Sm<sub>6</sub>Co<sub>2</sub>In (Immm) by r2SCAN (remark: metallic, and in good metals electrons carry most of the heat) -> Pugh's ductility index (B/G) 2.23, longitudinal sound velocity 3.12 km s⁻¹, transverse wave speed c<sub>T</sub> 1.65 km s⁻¹, Debye sound velocity v<sub>D</sub> 1.85 km s⁻¹, Debye temperature T<sub>D</sub> 184 K, lower limit of lattice thermal conductivity 0.40 W/mK
La<sub>3</sub>Y<sub>3</sub>Al<sub>22</sub> (Cm) by r2SCAN (remark: metallic, and in good metals electrons carry most of the heat) -> Pugh's ductility index (B/G) 1.63, longitudinal sound velocity 6.12 km s⁻¹, transverse wave speed c<sub>T</sub> 3.55 km s⁻¹, Debye sound velocity v<sub>D</sub> 3.94 km s⁻¹, Debye temperature T<sub>D</sub> 431 K, lower limit of lattice thermal conductivity 0.99 W/mK
Y<sub>4</sub>CoGa<sub>3</sub> (Pmm2) by r2SCAN (remark: metallic, and in good metals electrons carry most of the heat) -> Pugh's ductility index (B/G) 1.93, longitudinal sound velocity 4.53 km s⁻¹, transverse wave speed c<sub>T</sub> 2.51 km s⁻¹, Debye sound velocity v<sub>D</sub> 2.79 km s⁻¹, Debye temperature T<sub>D</sub> 292 K, lower limit of lattice thermal conductivity 0.65 W/mK
YRh<sub>6</sub>Ge<sub>4</sub> (P-6m2) by r2SCAN (remark: metallic, and in good metals electrons carry most of the heat) -> Pugh's ductility index (B/G) 2.39, longitudinal sound velocity 5.60 km s⁻¹, transverse wave speed c<sub>T</sub> 2.90 km s⁻¹, Debye sound velocity v<sub>D</sub> 3.25 km s⁻¹, Debye temperature T<sub>D</sub> 389 K, lower limit of lattice thermal conductivity 1.0 W/mK
SmCoC<sub>2</sub> (Cc) by r2SCAN (remark: metallic, and in good metals electrons carry most of the heat) -> Pugh's ductility index (B/G) 1.89, longitudinal sound velocity 6.24 km s⁻¹, transverse wave speed c<sub>T</sub> 3.47 km s⁻¹, Debye sound velocity v<sub>D</sub> 3.87 km s⁻¹, Debye temperature T<sub>D</sub> 496 K, lower limit of lattice thermal conductivity 1.4 W/mK
Sr<sub>2</sub>Ag<sub>2</sub>TeSF<sub>2</sub> (P4mm) by r2SCAN -> Pugh's ductility index (B/G) 2.10, longitudinal sound velocity 4.00 km s⁻¹, transverse wave speed c<sub>T</sub> 2.16 km s⁻¹, Debye sound velocity v<sub>D</sub> 2.41 km s⁻¹, Debye temperature T<sub>D</sub> 261 K, lower limit of lattice thermal conductivity 0.61 W/mK
Sc<sub>3</sub>RuPd<sub>2</sub>Ga<sub>3</sub> (P-62m) by r2SCAN (remark: metallic, and in good metals electrons carry most of the heat) -> Pugh's ductility index (B/G) 2.82, longitudinal sound velocity 5.06 km s⁻¹, transverse wave speed c<sub>T</sub> 2.48 km s⁻¹, Debye sound velocity v<sub>D</sub> 2.79 km s⁻¹, Debye temperature T<sub>D</sub> 324 K, lower limit of lattice thermal conductivity 0.85 W/mK
WK2Br2Cl4 (I4/m) by r2SCAN+U+rVV10 -> Pugh's ductility index (B/G) 2.08, longitudinal sound velocity 2.80 km s⁻¹, transverse wave speed c<sub>T</sub> 1.52 km s⁻¹, Debye sound velocity v<sub>D</sub> 1.69 km s⁻¹, Debye temperature T<sub>D</sub> 167 K, lower limit of lattice thermal conductivity 0.36 W/mK
Cu2AuGaS4 (I-42m) by r2SCAN (remark: metallic, and in good metals electrons carry most of the heat) -> Pugh's ductility index (B/G) 5.85, longitudinal sound velocity 4.29 km s⁻¹, transverse wave speed c<sub>T</sub> 1.60 km s⁻¹, Debye sound velocity v<sub>D</sub> 1.82 km s⁻¹, Debye temperature T<sub>D</sub> 202 K, lower limit of lattice thermal conductivity 0.58 W/mK
LaNiIrSnP (P4/nmm) by r2SCAN (remark: metallic, and in good metals electrons carry most of the heat) -> Pugh's ductility index (B/G) 1.69, longitudinal sound velocity 5.09 km s⁻¹, transverse wave speed c<sub>T</sub> 2.93 km s⁻¹, Debye sound velocity v<sub>D</sub> 3.25 km s⁻¹, Debye temperature T<sub>D</sub> 370 K, lower limit of lattice thermal conductivity 0.89 W/mK
V<sub>3</sub>WMo<sub>8</sub> (Immm) by r2SCAN (remark: metallic, and in good metals electrons carry most of the heat) -> Pugh's ductility index (B/G) 2.33, longitudinal sound velocity 6.33 km s⁻¹, transverse wave speed c<sub>T</sub> 3.31 km s⁻¹, Debye sound velocity v<sub>D</sub> 3.70 km s⁻¹, Debye temperature T<sub>D</sub> 447 K, lower limit of lattice thermal conductivity 1.2 W/mK
SrGeO<sub>3</sub> (P2<sub>1</sub>/c) by r2SCAN -> Pugh's ductility index (B/G) 2.04, longitudinal sound velocity 4.84 km s⁻¹, transverse wave speed c<sub>T</sub> 2.64 km s⁻¹, Debye sound velocity v<sub>D</sub> 2.94 km s⁻¹, Debye temperature T<sub>D</sub> 356 K, lower limit of lattice thermal conductivity 0.93 W/mK
Sc<sub>2</sub>Mn<sub>3</sub>Rh (P6<sub>3</sub>/mmc) by r2SCAN (remark: metallic, and in good metals electrons carry most of the heat) -> Pugh's ductility index (B/G) 1.64, longitudinal sound velocity 5.29 km s⁻¹, transverse wave speed c<sub>T</sub> 3.07 km s⁻¹, Debye sound velocity v<sub>D</sub> 3.40 km s⁻¹, Debye temperature T<sub>D</sub> 398 K, lower limit of lattice thermal conductivity 0.98 W/mK
Mn<sub>3</sub>Ni<sub>12</sub>Si (P4/mmm) by r2SCAN (remark: metallic, and in good metals electrons carry most of the heat) -> Pugh's ductility index (B/G) 1.97, longitudinal sound velocity 6.25 km s⁻¹, transverse wave speed c<sub>T</sub> 3.44 km s⁻¹, Debye sound velocity v<sub>D</sub> 3.83 km s⁻¹, Debye temperature T<sub>D</sub> 513 K, lower limit of lattice thermal conductivity 1.5 W/mK
NbO<sub>2</sub> (C2/m) by r2SCAN -> Pugh's ductility index (B/G) 3.05, longitudinal sound velocity 7.14 km s⁻¹, transverse wave speed c<sub>T</sub> 3.41 km s⁻¹, Debye sound velocity v<sub>D</sub> 3.84 km s⁻¹, Debye temperature T<sub>D</sub> 479 K, lower limit of lattice thermal conductivity 1.4 W/mK; vs measured: NbO2 (I41/a): Debye temperature = 597 K (from elastic constants, from low-temperature ultrasonic elastic constants); NbO2 (tetragonal, I41/a): longitudinal speed of sound = 7.832 km/s (296 K, Hill average from single-crystal constants, ultrasonic pulse), transverse speed of sound = 4.041 km/s (296 K, Hill average from single-crystal constants, ultrasonic pulse)
CaS<sub>3</sub>O<sub>10</sub> (P2<sub>1</sub>/c) by r2SCAN -> Pugh's ductility index (B/G) 1.60, longitudinal sound velocity 4.73 km s⁻¹, transverse wave speed c<sub>T</sub> 2.76 km s⁻¹, Debye sound velocity v<sub>D</sub> 3.06 km s⁻¹, Debye temperature T<sub>D</sub> 381 K, lower limit of lattice thermal conductivity 0.99 W/mK
Mg<sub>5</sub>HfPt<sub>6</sub> (Cmmm) by r2SCAN (remark: metallic, and in good metals electrons carry most of the heat) -> Pugh's ductility index (B/G) 2.30, longitudinal sound velocity 4.22 km s⁻¹, transverse wave speed c<sub>T</sub> 2.21 km s⁻¹, Debye sound velocity v<sub>D</sub> 2.48 km s⁻¹, Debye temperature T<sub>D</sub> 293 K, lower limit of lattice thermal conductivity 0.76 W/mK
Rh5IrS8 (F-43m) by r2SCAN (remark: metallic, and in good metals electrons carry most of the heat) -> Pugh's ductility index (B/G) 5.79, longitudinal sound velocity 5.24 km s⁻¹, transverse wave speed c<sub>T</sub> 1.96 km s⁻¹, Debye sound velocity v<sub>D</sub> 2.23 km s⁻¹, Debye temperature T<sub>D</sub> 259 K, lower limit of lattice thermal conductivity 0.78 W/mK
HfAuIn (F-43m) by r2SCAN -> Pugh's ductility index (B/G) 2.10, longitudinal sound velocity 4.09 km s⁻¹, transverse wave speed c<sub>T</sub> 2.21 km s⁻¹, Debye sound velocity v<sub>D</sub> 2.47 km s⁻¹, Debye temperature T<sub>D</sub> 261 K, lower limit of lattice thermal conductivity 0.60 W/mK
Nd3BeCrS7 (P63) by r2SCAN -> Pugh's ductility index (B/G) 1.66, longitudinal sound velocity 4.89 km s⁻¹, transverse wave speed c<sub>T</sub> 2.83 km s⁻¹, Debye sound velocity v<sub>D</sub> 3.14 km s⁻¹, Debye temperature T<sub>D</sub> 336 K, lower limit of lattice thermal conductivity 0.76 W/mK
ScHfRuRh (P4mm) by r2SCAN (remark: metallic, and in good metals electrons carry most of the heat) -> Pugh's ductility index (B/G) 2.20, longitudinal sound velocity 5.13 km s⁻¹, transverse wave speed c<sub>T</sub> 2.73 km s⁻¹, Debye sound velocity v<sub>D</sub> 3.05 km s⁻¹, Debye temperature T<sub>D</sub> 355 K, lower limit of lattice thermal conductivity 0.90 W/mK
Ca<sub>2</sub>MgCu<sub>2</sub> (Immm) by r2SCAN (remark: metallic, and in good metals electrons carry most of the heat) -> Pugh's ductility index (B/G) 2.33, longitudinal sound velocity 4.44 km s⁻¹, transverse wave speed c<sub>T</sub> 2.32 km s⁻¹, Debye sound velocity v<sub>D</sub> 2.60 km s⁻¹, Debye temperature T<sub>D</sub> 272 K, lower limit of lattice thermal conductivity 0.63 W/mK
SrAg(SO4)2 (P-1) by r2SCAN -> Pugh's ductility index (B/G) 2.29, longitudinal sound velocity 4.59 km s⁻¹, transverse wave speed c<sub>T</sub> 2.41 km s⁻¹, Debye sound velocity v<sub>D</sub> 2.69 km s⁻¹, Debye temperature T<sub>D</sub> 344 K, lower limit of lattice thermal conductivity 0.96 W/mK
Ni<sub>2</sub>Rh<sub>4</sub>IrPt (P4/mmm) by r2SCAN (remark: metallic, and in good metals electrons carry most of the heat) -> Pugh's ductility index (B/G) 2.00, longitudinal sound velocity 5.44 km s⁻¹, transverse wave speed c<sub>T</sub> 2.98 km s⁻¹, Debye sound velocity v<sub>D</sub> 3.32 km s⁻¹, Debye temperature T<sub>D</sub> 417 K, lower limit of lattice thermal conductivity 1.1 W/mK
Ta<sub>6</sub>Mo (R-3m) by r2SCAN (remark: metallic, and in good metals electrons carry most of the heat) -> Pugh's ductility index (B/G) 3.12, longitudinal sound velocity 4.35 km s⁻¹, transverse wave speed c<sub>T</sub> 2.06 km s⁻¹, Debye sound velocity v<sub>D</sub> 2.32 km s⁻¹, Debye temperature T<sub>D</sub> 265 K, lower limit of lattice thermal conductivity 0.70 W/mK
CuZn<sub>5</sub> (Amm2) by r2SCAN (remark: metallic, and in good metals electrons carry most of the heat) -> Pugh's ductility index (B/G) 1.89, longitudinal sound velocity 4.77 km s⁻¹, transverse wave speed c<sub>T</sub> 2.66 km s⁻¹, Debye sound velocity v<sub>D</sub> 2.96 km s⁻¹, Debye temperature T<sub>D</sub> 370 K, lower limit of lattice thermal conductivity 0.99 W/mK
Bi<sub>2</sub>MnFeO<sub>6</sub> (P1) by r2SCAN+U -> Pugh's ductility index (B/G) 1.95, longitudinal sound velocity 4.53 km s⁻¹, transverse wave speed c<sub>T</sub> 2.50 km s⁻¹, Debye sound velocity v<sub>D</sub> 2.79 km s⁻¹, Debye temperature T<sub>D</sub> 357 K, lower limit of lattice thermal conductivity 0.98 W/mK
La<sub>2</sub>Pd<sub>4</sub>InSi<sub>3</sub> (P-4m2) by r2SCAN (remark: metallic, and in good metals electrons carry most of the heat) -> Pugh's ductility index (B/G) 3.00, longitudinal sound velocity 4.74 km s⁻¹, transverse wave speed c<sub>T</sub> 2.28 km s⁻¹, Debye sound velocity v<sub>D</sub> 2.56 km s⁻¹, Debye temperature T<sub>D</sub> 284 K, lower limit of lattice thermal conductivity 0.72 W/mK
Zr<sub>6</sub>NbIn (Pm-3) by r2SCAN (remark: metallic, and in good metals electrons carry most of the heat) -> Pugh's ductility index (B/G) 3.12, longitudinal sound velocity 4.52 km s⁻¹, transverse wave speed c<sub>T</sub> 2.14 km s⁻¹, Debye sound velocity v<sub>D</sub> 2.41 km s⁻¹, Debye temperature T<sub>D</sub> 255 K, lower limit of lattice thermal conductivity 0.62 W/mK
Tb(SeO3)Cl (Pnma) by r2SCAN -> Pugh's ductility index (B/G) 2.01, longitudinal sound velocity 3.88 km s⁻¹, transverse wave speed c<sub>T</sub> 2.13 km s⁻¹, Debye sound velocity v<sub>D</sub> 2.37 km s⁻¹, Debye temperature T<sub>D</sub> 266 K, lower limit of lattice thermal conductivity 0.64 W/mK
ScTi3Pd12 (P4/mmm) by r2SCAN (remark: metallic, and in good metals electrons carry most of the heat) -> Pugh's ductility index (B/G) 2.03, longitudinal sound velocity 5.53 km s⁻¹, transverse wave speed c<sub>T</sub> 3.01 km s⁻¹, Debye sound velocity v<sub>D</sub> 3.36 km s⁻¹, Debye temperature T<sub>D</sub> 406 K, lower limit of lattice thermal conductivity 1.1 W/mK
ordered Hf<sub>0.5</sub>Ti<sub>2.5</sub>Zn<sub>2</sub> (P4/mmm) by r2SCAN (remark: metallic, and in good metals electrons carry most of the heat) -> Pugh's ductility index (B/G) 2.00, longitudinal sound velocity 5.39 km s⁻¹, transverse wave speed c<sub>T</sub> 2.95 km s⁻¹, Debye sound velocity v<sub>D</sub> 3.29 km s⁻¹, Debye temperature T<sub>D</sub> 388 K, lower limit of lattice thermal conductivity 0.98 W/mK